Q: What does DFT-r2SCAN give for KCuPtS3 in Cmcm?
A: The cell volume per atom is 20.6 Å3/atom.

Task: estimate the DFT-r2SCAN result for Hf26C in No. 229.
Answer: cell volume per atom 21.8 Å3/atom

Task: estimate the DFT-r2SCAN result for ThNiGe in No. 129.
Answer: cell volume per atom 20.1 Å3/atom

Q: What does DFT-r2SCAN give for MgB3N in No. 71?
A: The cell volume per atom is 8.9 Å3/atom.

Task: estimate the r²SCAN+U+rVV10 result for TaVO5 in No. 15.
Answer: cell volume per atom 13.7 Å3/atom
In the lab, TaVO5 (Pnma) shows a volume of 16.19 Å³/atom (diffraction).

Task: estimate the DFT-r2SCAN result for RhAuPb2 in P-3m1.
Answer: cell volume per atom 22.7 Å3/atom

Q: What does DFT-r2SCAN give for anticotunnite sodium sulfide?
A: The cell volume per atom is 21.1 Å3/atom.
In experiments on Na2S (Fm-3m), the volume is 23.39 Å³/atom (diffraction).

Q: What does r²SCANh give for Ge6Si6PoS23 in No. 1?
A: The cell volume per atom is 23.9 Å3/atom.

Task: estimate the r²SCAN+rVV10 result for KYGeS3 in Pnma.
Answer: cell volume per atom 25.2 Å3/atom

Task: estimate the r²SCAN+rVV10 result for NaLiGa2Ge2Se8 in No. 81.
Answer: cell volume per atom 26.2 Å3/atom

Q: What does r²SCAN+rVV10 give for KCu4Au4 in No. 65?
A: The cell volume per atom is 18.1 Å3/atom.

Task: estimate the DFT-PBEsol result for Ta3WNi2N in No. 227.
Answer: cell volume per atom 13.2 Å3/atom

Q: What does r²SCAN+rVV10 give for indium(III) selenide (In2Se3) in No. 14?
A: The cell volume per atom is 26.4 Å3/atom.
In the lab, In2Se3 (R-3m) shows a volume of 27.85 Å³/atom (diffraction).

Task: estimate the DFT-r2SCAN result for Ti9Ta3Sn3C8As3 in No. 6.
Answer: cell volume per atom 14.1 Å3/atom

Q: What does DFT-r2SCAN give for Ta3B4 in Immm?
A: The cell volume per atom is 10.3 Å3/atom.
Experimentally, it has a volume of 10.30 Å³/atom (diffraction).

Task: estimate the DFT-r2SCAN result for Ag6Ta5TeF36 in No. 6.
Answer: cell volume per atom 14.7 Å3/atom